Calculations on the (110) surface of CoBe (Pm-3m) with r²SCAN yield a surface energy of 2.66 J/m2.

Calculations on InGaAsP (R3m) with derived from HSE06, and from the study of doping limits (r2SCAN+rVV10, against HSE06's band edges) yield a span between the two doping limits of 2.10 eV.

With r²SCAN, we obtain for the Heᵢ defect in Ta₂Ge (Pnma, No. 62) a binding energy of one added He atom of -3.94 eV, a volume that one added He atom takes up of 8.3 Å³ and a change of the cell's net moment with one He atom added of 0.00 μB.

Calculations on Cd₂Au₄Ca (I4/mmm, No. 139) with r²SCAN yield a density of 12.30 g/cm³, an energy above competing phases of -21 meV/atom, a cohesive energy of 3.05 eV/atom and a states at Fermi level of 0.27 per eV per atom.

Calculations on TcV₃B₄ (Imm2, No. 44) with r²SCAN yield a volume of 9.1 Å³/atom.

Calculations on interstitial Cu in rhombohedral LaAlO3 (R-3c) with the study of a defect (r2SCAN, against HSE06's band edges) yield a defect's formation energy in mid-gap, under the growth that favours it of 5.49 eV and a mid-gap cost of interstitial Cu from its element of 5.49 eV.

With r2SCAN, from the Fermi surface, we obtain for Heusler Ni₂LiGe a mean plasma frequency of 6.52 eV.

Calculations on the (110) facet of IrTi₃N (Cmcm, No. 63) with GGA-PBEsol yield a surface energy of 2.57 J/m2.

With r²SCAN, we obtain for BaZr(BO3)2 (R-3c) a depth of the self-trapped hole's level of 2.03 eV, a hole self-trapping energy of 0.72 eV and a depth of the level of a hole self-trapped on O of 2.03 eV.

With r²SCAN, we obtain for AlB2-type yttrium disilicide a volume of 19.1 Å³/atom. Experiment gives it a volume of 17.71 Å³/atom (diffraction).

With r²SCAN, we obtain for the (105) facet of GaFe₁₅Ge₄ (P4/mmm, No. 123) a surface energy of 2.13 J/m2.

With r2SCAN+rVV10, we obtain for Nb5Pd2 (I4/mmm) an elongation of the equilibrium shape of 1, a flatness of the equilibrium shape of 1.21, a share of the equilibrium shape on its main form of face of 24.3 %, a mean surface energy of the equilibrium shape of 2.48 J/m², a formation energy of a 5 nm particle of 0.139 eV per atom and a sphericity of the equilibrium shape of 0.95.

Calculations on the (110) facet of Cu₃Ni₂Ba (Cmcm, No. 63) (spin polarization neglected) with RPBE yield a work function of 2.85 eV.

Calculations on weberite-type NbGd₃O₇ (Cmcm, No. 63) with r2SCAN+rVV10 (remark: the magnetic order is undecided) yield a largest atomic moment of 6.87 μB, a magnetisation of 0.00 T and a lead of parallel spins over the best other order of -3 meV per magnetic atom.

Calculations on the (001) surface of Rb3Bi2I6Br3 (P21/c) with r2SCAN+rVV10 yield an ionization energy of 6.25 eV.

Calculations on Zr₈ZnN₄ (I4/m, No. 87) with GGA-PBEsol yield a shear modulus of 64 GPa and a Young's modulus of 168 GPa.